{"compound": "TaHfC", "space_group": "P3m1", "method": "rev-vdW-DF2", "volume [Å³ per atom]": 15}
{"compound": "Ga3AuLa", "space_group": "I4mm", "method": "r²SCAN", "net magnetic moment [μB per atom]": 0.0}
{"compound": "Ni3Ta", "space_group": "Pm-3m", "method": "r²SCAN", "net magnetic moment [μB per atom]": 0.2}
{"compound": "LaCeAl2O6", "space_group": "R32", "system": "temperature: 1600", "method": "PET-OMat, by classical dynamics", "mean linear thermal expansion from 300 K to 1600 K in dynamics under a universal potential [10⁻⁶/K]": 14.7}
{"compound": "Cu3S2", "space_group": "F-43m", "method": "r²SCAN", "volume [Å³ per atom]": 16}
{"compound": "Gd2Si2O7 (gadolinium pyrosilicate)", "space_group": "C2/m", "experiment": "Gd2Si2O7 (Pna21): density 5.33 g/cm³ (directly measured density)", "method": "GGA-PBE", "density [g/cm³]": 5.29, "energy above competing phases [meV/atom]": -10, "cohesive energy [eV/atom]": 6.66}
{"compound": "MgPb2O2Cl2", "space_group": "I4/mmm", "method": "HSE", "calculated band gap [eV]": 3.0}
{"compound": "LuTlF4", "space_group": "Pbcm", "method": "HSE", "volume [Å³ per atom]": 19}
{"compound": "TlGd2N", "space_group": "P63/mmc", "method": "r²SCAN", "shear modulus [GPa]": 44, "Young's modulus [GPa]": 112}
{"compound": "MnCl (manganese monochloride)", "space_group": "R-3m", "method": "PBE0", "calculated band gap [eV]": 2.8}
{"compound": "AuTeI", "space_group": "P21/c", "experiment": "volume 32.36 Å³/atom (diffraction)", "method": "r²SCAN+rVV10", "volume [Å³ per atom]": 33}
{"compound": "Sr2BC3N3", "space_group": "Cm", "method": "r²SCAN", "density [g/cm³]": 2.91, "cohesive energy [eV/atom]": 5.62}
{"compound": "GaTiZr", "space_group": "I4/mmm", "method": "r²SCAN", "density [g/cm³]": 6.19, "cohesive energy [eV/atom]": 4.93, "states at Fermi level [per eV per atom]": 0.72}
{"compound": "CsPbO4C", "space_group": "P1", "method": "r²SCAN", "energy above competing phases [meV/atom]": 55}
{"compound": "LuBiTe3", "space_group": "P3m1", "method": "HSE", "calculated least direct gap [eV]": 1.51}
{"compound": "Cu3Ir2Os3", "space_group": "P-6m2", "method": "r²SCAN", "net magnetic moment [μB per atom]": 0.0}